Computed values

KPtO6I (P312) was studied in MACE-MPA-0 (machine-learned potential), where its lowest optical phonon at the zone centre (negative if imaginary) equals 93.27 cm⁻¹.
Within PET-MAD-S 1.6 (machine-learned potential), Pt10InPb (Pmmm) is found to have a shear modulus (Hill average) of 42.63 GPa, a Young's modulus (Hill average) of 118.7 GPa, a Poisson's ratio (Hill average) of 0.393, a longitudinal speed of sound in a polycrystal of 3.533 km/s, a transverse speed of sound in a polycrystal of 1.486 km/s and an elastic Debye temperature of 197.4 K.
Bi2Si3Se9 (P6_3/m) was studied in PBEsol+D3(BJ), where its calculated band gap equals 1.26 eV.
Within DFT (PBEsol), ordered GeSe0.25Te0.75 (Cm) is found to have a formation energy of -0.14 eV per atom.
C10H8N2 (P2_1/c) (uniaxially strained by +1% along [001]) was studied in rVV10, where its mean electron effective mass equals 4.55 electron masses.
Within r2SCAN meta-GGA, Hf4MnFe3 (P4/mmm) (at 8 GPa) is found to have a lattice constant a of 3.083 Å, a lattice constant c of 12.37 Å, a density of 13.23 g/cm³, a mean distance to the nearest neighbour of 2.661 Å, a shortest distance from Hf to its first shell of neighbours of 2.650 Å and a longest distance from Hf to its first shell of neighbours of 2.696 Å.
Within SevenNet-l3i5 (machine-learned potential), NiAgBi4 (P4/mmm) is found to have a volume of 27.5 Å³ per atom.
Within HSE03, Hg2SnGeP4 (I-4) is found to have a mean electron effective mass of 0.04 electron masses.
CuLaOTe (P4/nmm) was studied in DFT (PBEsol), where its formation energy equals -1.91 eV per atom.
Within DFT-LDA, ZrSn2PtSe8 (P2/m) (remark: doubtful: it includes the strain energy of another functional's geometry) is found to have a formation energy of -0.54 eV per atom.
Within DFT-LDA, GaSb5 (C2/c) (at 6 GPa) is found to have a volume of 23.9 Å³ per atom.
Within DFT (PBEsol), YSc4Ni5 (P4/mmm) (at the lattice parameters of YSc4Ir5) (remark: doubtful) is found to have a density of states within about 0.2 eV of the Fermi level of 0.741 states/eV per atom.
Within r2SCAN meta-GGA, Cd4ZnSTeSe3 (C2) (uniaxially strained by +0.8% along [010]) is found to have a lattice constant a of 6.042 Å, a lattice constant b of 30.73 Å, a lattice constant c of 6.050 Å, a density of 5.392 g/cm³, a mean distance to the nearest neighbour of 2.591 Å and a shortest distance from Cd to its first shell of neighbours of 2.559 Å.
An ultrathin sheet of GaB3N2P2 (uniaxial strain ε_yy = +1%, y in-plane and ⊥ shortest lattice vector) was studied in GFN1-xTB (tight binding), where its energy relative to the unstrained cell equals 0.959 meV/atom and its uniaxial stress, positive in tension equals 1.469 N/m.
Pb2MnZnO2SeS (P3m1) was studied in r2SCAN meta-GGA, where its mean electron effective mass equals 0.35 electron masses.
Eu2ZnH6 (P-3m1) was studied in MACE-MPA-0 (machine-learned potential), where its bulk modulus equals 54 GPa.
Within DFT (PBEsol), Ti4N5 (I4/m) (strained +3.6% in shear between [110] and [001]) is found to have a reflectance at 589 nm of 40.34 %, a refractive index at 589 nm of 3.082, an extinction coefficient at 589 nm of 2.001, a refractive index at 193 nm of 2.084 and an extinction coefficient at 193 nm of 2.081.
Within PET-MAD-S 1.6 (machine-learned potential), MgSiB4 (P6/mmm) is found to have an elastic constant C44 of 76.06 GPa, a Poisson's ratio (Hill average) of 0.184, a longitudinal speed of sound in a polycrystal of 10.73 km/s, a transverse speed of sound in a polycrystal of 6.677 km/s and an elastic Debye temperature of 1058 K.
NaAlSiSe4 (I-4) (at the lattice parameters of NaAlSiS4) was studied in DFT (PBEsol) (remark: doubtful), where its hole mass (harmonic mean over directions) equals 1.331 m_e.
C18H16N2S4 (P-1) was studied in HSE06+D3, where its calculated smallest direct gap equals 1.605 eV.
SnGeSTe (Pm) (-3% uniaxial strain along [010]) was studied in HSE06 hybrid DFT, where its calculated smallest direct gap equals 1.218 eV and its hole mass (harmonic mean over directions) equals 0.276 m_e.
TiMoN (I4_1md) ([110] axis strained by +2%, remaining dimensions unchanged) was studied in LAK, where its density of states within about 0.2 eV of the Fermi level equals 0.738 states/eV per atom.
Within MACE-MPA-0 (machine-learned potential), MnNiPt6 (I4/mmm) (remark: without LO-TO splitting) is found to have a highest zone-center phonon frequency of 239 cm⁻¹.
Within DFT-LDA, WMoAs2Br2 (P3m1) ((0001) plane strained biaxially by +2%) is found to have a volume of 19.8 Å³ per atom.
Within r2SCAN meta-GGA, RuPt (Pm-3m) is found to have a density of states within about 0.2 eV of the Fermi level of 1.352 states/eV per atom and a mean Fermi velocity of 4.237 10⁵ m/s.
Chevrel-phase UMo6S8 ((10-10) plane strained biaxially by +3%) was studied in PBEsol+D3(BJ)-ATM, where its net magnetic moment equals 0.13 μB per atom.
CdZnGe2As4 (I-4) (uniaxially strained by +0.8% along [001]) was studied in optPBE-vdW, where its energy relative to the unstrained cell equals 0.247 meV/atom and its uniaxial stress, positive in tension equals 0.398 GPa.
Within DFT (PBEsol), TiCo3B2 (P6/mmm) (remark: without LO-TO splitting) is found to have a highest zone-center phonon frequency of 750 cm⁻¹.
Ac2SeTeCl2 (P-3m1) was studied in r2SCAN meta-GGA, where its mean electron effective mass equals 0.35 electron masses.
TaCr8 (I4/mmm) was studied in PET-OMat-S (machine-learned potential), where its volume equals 12.3 Å³ per atom.
Within DFT-LDA, CS2 (P4_2/mnm) (at 2 GPa) is found to have a calculated smallest direct gap of 2.466 eV.
alpha-NbO2 (I4_1/a) ((001) plane strained biaxially by -0.5%) was studied in vdW-DF3-opt1, where its volume equals 11.6 Å³ per atom. When unstrained NbO2 (I41/a) is measured, the volume is 11.72 Å³/atom (diffraction).